crystal & space group & case & theory & remark & result & expt. \\
\hline
Sr$_{3}$RhC$_{3}$P$_{2}$N & Pm & - & r2SCAN meta-GGA & - & volume 21.6 Å³ per atom & - \\
alpha-CF4 & C2/c & - & r²SCAN+D3(BJ) & doubtful: two programs disagree under rVV10 & volume 12.7 Å³ per atom & volume 13.28 Å³/atom (diffraction) \\
NbMoAuAl$_{5}$ & Pmm2 & - & HSE06 hybrid DFT & - & Debye temperature (elastic) 489.6 K & - \\
K2CaCl4 & I4/mmm & - & DFT-LDA & doubtful: it includes the strain energy of another functional's geometry & formation energy from the elements -2.28 eV per atom & - \\
LiBGeO$_{4}$ & I$\bar{4}$ & under biaxial strain of +1% in the (110) plane, other dimensions fixed & mBJ & - & theoretical energy band gap 7.04 eV & - \\
GaB$_{4}$P$_{4}$Sb & Imm2 & - & MACE-MPA-0 (machine-learned potential) & without LO-TO splitting & ω$_{max}$(Γ) 537 1/cm & - \\
FePt$_{2}$Ni & Pmmm & - & vdW-DF-cx & - & net magnetic moment μ 1.04 Bohr magnetons per atom & - \\
NaHg$_{2}$GaS$_{4}$ & I$\bar{4}$2m & under biaxial strain of +0.75% in the (001) plane & DFT (PBEsol) & - & average electron effective mass 0.11 mₑ & - \\
LaLuO$_{3}$ & R$\bar{3}$c & - & r2SCAN meta-GGA & - & volume 14.8 Å³ per atom & - \\
C$_{10}$Cl$_{4}$N$_{4}$S$_{4}$ & P2$_{1}$/c & - & rVV10 & - & min. optical phonon freq. at Γ (imag. as negative) 32.06 1/cm & - \\
BaHfNb$_{2}$O$_{8}$ & P$\bar{3}$m1 & - & DFT (PBEsol) & - & average electron effective mass 0.96 mₑ & - \\
Hg$_{5}$Mg$_{2}$Te$_{7}$ & R$\bar{3}$m & - & MGGAC & - & theoretical energy band gap 0.00 eV & - \\